Computed values

In2AlGa5Te4S4 (space group Cm) | r2SCAN+D3(BJ) | enthalpy of formation: -0.54 eV atom⁻¹
NiGe4(001) surface (space group P4/nbm), 10.4 Å film | HSE06 | electron work function: 4.55 eV
ZnGa4Al5 (space group P2/m) | PBEsol | bulk modulus B: 72 GPa
Ca6Pd2Ge (space group P-62m) | MACE-MPA-0 (machine-learned potential) | enthalpy of formation: -0.53 eV atom⁻¹
SrCuTaS4 (space group P21/m), substitutional Mg impurity at the Cu site, 1 in 4 | HSE06 | calculated widest band gap in the vicinity of the Fermi level: 1.986 eV | calculated energy of the lowest unoccupied state relative to the highest occupied state: 0.906 eV | total spin magnetic moment of the cell: 1 Bohr magnetons | largest atomic spin magnetic moment: 0.469 Bohr magnetons
Hf2Mo3Si4(010) surface (space group P21/c), 13.4 Å film | HSE06 | electronic density of states near the Fermi level (within about 0.2 eV): 0.383 states/eV per atom
SnTe3 (space group P4/nmm) | r2SCAN | electronic density of states near the Fermi level (within about 0.2 eV): 0.425 states/eV per atom
Cs2Te3 (space group Immm) | PBEsol | frequency of the lowest Γ-point optical mode (negative values denote imaginary frequencies): 28.37 1/cm
Mn2Ga2Si (space group P-3m1) | r2SCAN+rVV10 | net magnetization: 0.96 μB/atom
Ta3Mo8(001) surface (space group C2/m), 11.9 Å film | HSE06 | electron work function: 3.80 eV
HgBi2 (space group P-3m1) | PET-MAD-S 1.6 (machine-learned potential) | volume: 33.4 Å³ per atom
ZrPt4Pd(010) surface (space group Cmcm), 5.9 Å film | HSE06 (remark: doubtful: it includes the strain energy of another functional's geometry) | surface energy per unit area: 2.34 J m⁻²
In4Al7GeP12 (space group P1), middle pair | MACE-MPA-0+D3(BJ) (machine-learned potential) | defect pairing energy (negative when pairing is favourable): 0.126 eV
BaH4O2Br2(001) surface (space group C2/c), 3.8 Å film | r2SCAN+D3(BJ)-ATM | surface energy per unit area: 0.29 J m⁻²
Mg4AgGa5 (space group P4/mmm), (101) surface, 8.9 Å film | r2SCAN+SOC | electron work function: 3.92 eV
AlB2 (space group P6/mmm), substitutional Pd impurity at the Al site, 1 in 24 | WC | electronic density of states near the Fermi level (within about 0.4 eV): 0.134 states/eV per atom
TiMoC, (110) thin film, about 8 Å thick | PBEsol | electronic density of states near the Fermi level (within about 0.2 eV): 0.703 states/eV per atom
Zr3NO(0001) surface (space group R-3), 5.2 Å film | HISS | calculated electronic band gap: 0.00 eV
KLiRhF6(11-20) surface (space group P312), 7.8 Å film | HSE06 | electron affinity: 7.07 eV
Ge5Si4C(11-20) surface (space group R3m), 5.7 Å film | HSE06 (remark: doubtful: it includes the strain energy of another functional's geometry) | surface energy per unit area: 0.86 J m⁻²
fluorite-type PtSn2(110) surface, 6.8 Å film | HSE06 | electron work function: 4.50 eV
CaMg4La5(110) surface (space group P4/mmm), 5.6 Å film | PBEsol | electronic density of states near the Fermi level (within about 0.2 eV): 1.252 states/eV per atom
Pb2CdSe3(10-10) surface (space group P-3m1), 14.6 Å film | LDA | IP: 5.03 eV
MoCo2Al (space group P4/mmm) | r2SCAN | volume: 11.9 Å³ per atom
HfTiSnS6 (space group R3), atomically thin sheet, 1 layer | MS1 | mh* (harmonic average over directions): 0.327 mₑ
ZrTa2MoS8 (space group Pmm2), neutral S vacancy (next to 1 Ta and 2 Zr), 24-atom cell, from the pure elements | r2SCAN+rVV10 (remark: doubtful) | defect formation enthalpy ΔHf: 2.69 eV
BaPd6Ge4 (space group P-6m2), substitutional Zn impurity at the Ge site (9-fold site), 1 in 12 | r2SCAN+rVV10 | electronic density of states near the Fermi level (within about 0.4 eV): 0.383 states/eV per atom
CrTi3C3N (space group Cm), neutral N vacancy, 32-atom cell | WC | electronic density of states near the Fermi level (within about 0.4 eV): 0.331 states/eV per atom | spin polarization P close to the Fermi level: 6.40 % | total spin magnetic moment of the cell: 1.71 Bohr magnetons | largest atomic spin magnetic moment: 1.456 Bohr magnetons
Mg2Pt5Sb (space group Pbam), neutral Mg vacancy, 32-atom cell, from the pure elements | PBEsol | defect formation enthalpy ΔHf: 2.19 eV
Li2AgI3 (space group Cmc21) | PBEsol | bulk modulus B: 19 GPa
perovskite CdSnO3 | HSE06 | calculated electronic band gap: 2.61 eV [observed: optical gap 3.0 eV (at an unstated temperature)]
Sc4Zr5(101) surface (space group I4/mmm), 8.1 Å film | WC | electronic density of states near the Fermi level (within about 0.2 eV): 1.421 states/eV per atom